Simulation summary

compound  symmetry  system  observed  functional  remark  magnetic moment [Bohr magnetons per atom]
Cu2MnSnS4  Fmm2  -  Cu2MnSnS4 (I-42m): saturation moment per atom 0.5875 μB (in a saturating field, 1.4 K, vibrating-sample magnetometry)  DFT (PBEsol)  -  0.00
CrPd3Co2O6  C2/m  under biaxial strain of -1.5% in the (001) plane  -  DFT (PBEsol)  -  0.25
NaVAs2O7  C2  -  -  PBE+U  -  0.18
BaCaMn2O6  P4/mmm  +1.5% biaxial strain in the (001) plane  -  PW91  not the ground state  0.60
NbMoO4  I-4m2  -  -  BLYP  -  0.44
PdFe  Pm-3m  -  Fe0.5Pd0.5 (alloy, Fm-3m): saturation moment per atom 1.586 μB  DFT-LDA  not the ground state  1.66
Fe2TlSb2  I4cm  -  -  DFT (PBE)  -  0.84
double perovskite Ba2NiMoO6  -  -  -  DFT (PBEsol)  not the ground state  0.20
Fe2Pt3  R-3m  under biaxial strain of -1% in the (0001) plane  -  DFT-LDA  -  1.18
MnCo7  Cmm2  +1% axial strain in the [100] direction  -  DFT (PBE)  -  1.71
EuCu12Zn  Fm-3c  -  -  PBE+U  -  0.51
CrSe  P63/mmc  -  -  LAK  -  0.09